HSE06 gives Sc3PtO (Pm-3m) a DOS near EF (about ±0.2 eV) of 0.911 states/eV per atom. WC gives Ba2IrO4 (I4/mmm) (shear strain of +2.4% between the [100] and [001] directions) a DOS near EF (about ±0.2 eV) of 0.537 states/eV per atom. PBEsol predicts that RhPt2Sn (P4/mmm) has a DOS near EF (about ±0.2 eV) of 0.627 states/eV per atom and an average Fermi velocity of 3.068 10⁵ m/s. HSE06 gives MoAs2 (C2/m) (under 20 GPa pressure) a DOS near EF (about ±0.2 eV) of 0.149 states/eV per atom. vdW-DF-C09 predicts that LaIrAs (I41md) ((100) in-plane biaxial strain of -2%) has a DOS near EF (about ±0.2 eV) of 0.635 states/eV per atom. HSE06 predicts that Pd4Si (Cmmm) has a DOS near EF (about ±0.2 eV) of 0.268 states/eV per atom, a VRH shear modulus G of 54.54 GPa, a Hill Young's modulus EH of 147.7 GPa, a VRH Poisson's ratio of 0.354, a longitudinal acoustic velocity (polycrystalline average) of 4.926 km/s and a S-wave velocity of the polycrystalline material of 2.339 km/s. As measured, Pd4Si (amorphous) has a shear modulus of 34.3 GPa, a Young's modulus of 87 GPa and a Poisson's ratio of 0.416 (293 K). WC gives Ta (Im-3m) (uniaxially strained by +2.4% along [111]) a DOS near EF (about ±0.2 eV) of 1.408 states/eV per atom, an average Fermi velocity of 5.729 10⁵ m/s, a free-carrier plasma energy averaged over all directions of 8.809 eV, a ħω_p,ab of 8.801 eV, a ħω_p,c of 8.825 eV and a direction-averaged resistivity scaling figure of merit (ρ0λ) of 4.216 10⁻¹⁶ Ω m². In the lab, unstrained Ta (Im-3m) shows a plasma energy of 6.2 eV and a plasma energy of 7.2 eV (295 K, Drude fit). HSE06 predicts that Ti2NiPt (P4mm) has a DOS near EF (about ±0.2 eV) of 0.850 states/eV per atom and an average Fermi velocity of 3.245 10⁵ m/s. WC gives LaPtGe3 (I4mm) (uniaxial [001] strain of +3%, laterally clamped) a DOS near EF (about ±0.2 eV) of 0.276 states/eV per atom. WC gives YCoSi (P4/nmm) a DOS near EF (about ±0.2 eV) of 0.947 states/eV per atom and a largest atomic spin magnetic moment of 0.000 Bohr magnetons. HSEsol gives AgAl4 (R-3m) (+1% uniaxial strain along [11-20]) (remark: doubtful) a DOS near EF (about ±0.2 eV) of 0.262 states/eV per atom. HSE06 predicts that RuB2 (Pmmn) ((100) in-plane biaxial strain of +0.5%) has a DOS near EF (about ±0.2 eV) of 0.119 states/eV per atom, an energy difference ΔE with respect to the unstrained lattice of 0.982 meV per atom and an avg. in-plane stress (+ = tension) of 3.478 GPa. PBEsol gives Ni2AuAg (Fm-3m) a DOS near EF (about ±0.2 eV) of 1.378 states/eV per atom, an average Fermi velocity of 1.892 10⁵ m/s, a spin polarization near the Fermi level of -45.42 %, a VRH shear modulus G of 43.23 GPa, a Hill Young's modulus EH of 120.0 GPa and an elastic modulus C11 of 187.7 GPa. r²SCAN gives MgYPdAu (F-43m) a DOS near EF (about ±0.2 eV) of 0.553 states/eV per atom, an average Fermi velocity of 7.072 10⁵ m/s, a VRH shear modulus G of 16.83 GPa, a Hill Young's modulus EH of 47.67 GPa, an elastic modulus C11 of 125.9 GPa and an elastic modulus C12 of 78.77 GPa. MS0 gives Mo3Ru (Immm) (on the lattice of Nb3Ru) a DOS near EF (about ±0.2 eV) of 0.962 states/eV per atom and an average Fermi velocity of 4.093 10⁵ m/s. HSE06 gives TiNiAgAl (F-43m) (at 8 GPa) a DOS near EF (about ±0.2 eV) of 0.361 states/eV per atom and an average Fermi velocity of 4.877 10⁵ m/s. HSE06 predicts that PtPbAsO6 (P312) has a DOS near EF (about ±0.2 eV) of 0.316 states/eV per atom, a VRH shear modulus G of 66.31 GPa, a Hill Young's modulus EH of 170.8 GPa, an elastic modulus C11 of 299.3 GPa, an elastic modulus C12 of 139.1 GPa and an elastic modulus C13 of 78.71 GPa. LDA predicts that Cu2PS4 (I-42m) (+2.4% biaxial strain in the (001) plane, other dimensions held) has a DOS near EF (about ±0.2 eV) of 0.920 states/eV per atom. HSE06 predicts that Mn6N (P-31m) has a DOS near EF (about ±0.2 eV) of 0.623 states/eV per atom. r²SCAN gives YSc2Au3 (P4/mmm) a DOS near EF (about ±0.2 eV) of 0.606 states/eV per atom, a free-carrier plasma energy averaged over all directions of 5.063 eV, a ħω_p,ab of 5.637 eV, a ħω_p,c of 3.656 eV, a direction-averaged resistivity scaling figure of merit (ρ0λ) of 11.88 10⁻¹⁶ Ω m² and an ab-plane ρ × λ of 9.687 10⁻¹⁶ Ω m². HSE06 predicts that TaTiSi2 (Pmn21) (fixed ZrTiSi2 cell) has a DOS near EF (about ±0.2 eV) of 0.416 states/eV per atom. HSE06 gives YTi2N3 (I4/mmm) a DOS near EF (about ±0.2 eV) of 0.282 states/eV per atom, a VRH shear modulus G of 161.5 GPa, a Hill Young's modulus EH of 391.0 GPa, an elastic modulus C11 of 440.6 GPa, an elastic modulus C12 of 137.1 GPa and an elastic modulus C13 of 116.6 GPa. LDA gives NiAgIn4 (P4/mmm) a DOS near EF (about ±0.2 eV) of 0.349 states/eV per atom. HSE06 gives LiAg (R-3m) a DOS near EF (about ±0.2 eV) of 0.287 states/eV per atom and an average Fermi velocity of 11.69 10⁵ m/s.